{"formula": "orthorhombic Fe4Ni", "sg": "Fmmm", "case": "+2% (001) biaxial strain", "xc": "EAM (force field)", "volume [Å³ per atom]": 12.0}
{"formula": "tetragonal Sr2ZrSnO6", "sg": "P4/mbm", "xc": "PBE", "volume [Å³ per atom]": 14.0}
{"formula": "ZnTe", "xc": "PBE", "volume [Å³ per atom]": 29.5, "measured": "volume = 28.08 Å³/atom (diffraction)"}
{"formula": "cubic TaMnRhAl", "sg": "F-43m", "xc": "PET-OMat-S (machine-learned potential)", "volume [Å³ per atom]": 14.2}
{"formula": "hexagonal ordered Sn0.5Ge0.5", "sg": "P6_3mc", "xc": "GFN1-xTB (tight binding)", "volume [Å³ per atom]": 28.3}
{"formula": "trigonal Sr3SiS", "sg": "P3m1", "xc": "revPBE", "volume [Å³ per atom]": 39.0}
{"formula": "rhombohedral Pd3Cu3Sn2", "sg": "R-3m", "case": "at p = 4 GPa", "xc": "PET-OMAD-S (machine-learned potential)", "volume [Å³ per atom]": 14.4}
{"formula": "tetragonal ordered SrTi0.5Zr0.5O3", "sg": "P4/mmm", "xc": "rigid-ion Morse (force field)", "volume [Å³ per atom]": 13.3}
{"formula": "monoclinic In5AlAs6", "sg": "Cm", "case": "uniaxial [100] strain of -1.5%", "xc": "r2SCAN", "volume [Å³ per atom]": 27.3}
{"formula": "cubic IrCoCuAl", "sg": "F-43m", "xc": "PBE", "volume [Å³ per atom]": 12.7}
{"formula": "monoclinic Sb2Te3", "sg": "C2/c", "case": "at p = 2 GPa", "xc": "PBE+D3(BJ)", "volume [Å³ per atom]": 28.1, "measured": "Sb2Te3 (R-3m) at ambient pressure: volume = 31.97 Å³/atom (302 K, diffraction)"}
{"formula": "Cu4OsN4", "sg": "P-43m", "xc": "PET-OMat-S (machine-learned potential)", "volume [Å³ per atom]": 11.5}
{"formula": "hexagonal MoRu", "sg": "P-6m2", "case": "at p = 7.5 GPa", "xc": "PET-OMat-S (machine-learned potential)", "volume [Å³ per atom]": 14.3}
{"formula": "orthorhombic Ga5AlSb6", "sg": "C222", "case": "-3% (001) biaxial strain", "xc": "PBE", "volume [Å³ per atom]": 29.0}
{"formula": "ScPb2TaO6", "sg": "Amm2", "case": "+1% uniaxial strain along [001]", "xc": "PBEsol", "volume [Å³ per atom]": 13.7}
{"formula": "monoclinic ordered In1.5Ga1.5N2Sb", "sg": "Cm", "xc": "MACE-MPA-0 (machine-learned potential)", "volume [Å³ per atom]": 18.7}
{"formula": "gamma-CuI", "case": "at p = 4 GPa", "xc": "PBE+D3", "volume [Å³ per atom]": 26.1, "measured": "CuI (F-43m) at ambient pressure: volume = 29.08 Å³/atom (diffraction)"}
{"formula": "GeSi2N4", "sg": "Pm", "xc": "PET-OMat-S+D3(BJ) (machine-learned potential)", "volume [Å³ per atom]": 11.1}
{"formula": "HfZr2CN2", "sg": "P3m1", "case": "-1.2% uniaxial strain along [0001]", "xc": "PBEsol", "volume [Å³ per atom]": 11.9}
{"formula": "trigonal La5ScO9", "sg": "P3m1", "xc": "MACE-MPA-0+D3(BJ) (machine-learned potential)", "volume [Å³ per atom]": 15.3}
{"formula": "tetragonal Mn2GaPb2", "sg": "P4/m", "xc": "PBE", "volume [Å³ per atom]": 21.6}
{"formula": "orthorhombic Ga2AlAsSb2", "sg": "Imm2", "case": "-1% (001) biaxial strain", "xc": "PET-MAD-S 1.6 (machine-learned potential)", "volume [Å³ per atom]": 26.6}
{"formula": "NiAs-type NiTe", "sg": "P63/mmc", "xc": "vdW-DF-C09", "volume [Å³ per atom]": 18.0, "measured": "volume = 18.15 Å³/atom (diffraction)"}
{"formula": "orthorhombic ordered Cd0.5Zn0.5Hf2O5", "sg": "Amm2", "xc": "r2SCAN", "volume [Å³ per atom]": 13.8}
{"formula": "In2Ga2AlN5", "sg": "C2221", "xc": "GFN1-xTB (tight binding)", "volume [Å³ per atom]": 14.4}
{"formula": "B3 AlP", "xc": "GFN1-xTB (tight binding)", "volume [Å³ per atom]": 21.5}
{"formula": "Pb2GeSn", "sg": "P-4m2", "xc": "PBEsol", "volume [Å³ per atom]": 34.8}
{"formula": "tetragonal MgPbBi2", "sg": "P4/mmm", "case": "-2.4% (001) biaxial strain", "xc": "PET-OMAD-S (machine-learned potential)", "volume [Å³ per atom]": 27.8}
{"formula": "Au2SnSe3", "sg": "Imm2", "xc": "PET-MAD-S 1.6 (machine-learned potential)", "volume [Å³ per atom]": 27.0}
{"formula": "orthorhombic NaTaO3", "sg": "Amm2", "xc": "PBE", "volume [Å³ per atom]": 12.6, "measured": "NaTaO3 (Pnma): volume = 12.54 Å³/atom (diffraction)"}
{"formula": "monoclinic ordered Si0.5Sn0.5", "sg": "Pm", "xc": "LDA", "volume [Å³ per atom]": 25.7}
{"formula": "Ni", "xc": "RPBE", "volume [Å³ per atom]": 11.2, "measured": "volume = 10.94 Å³/atom (diffraction)"}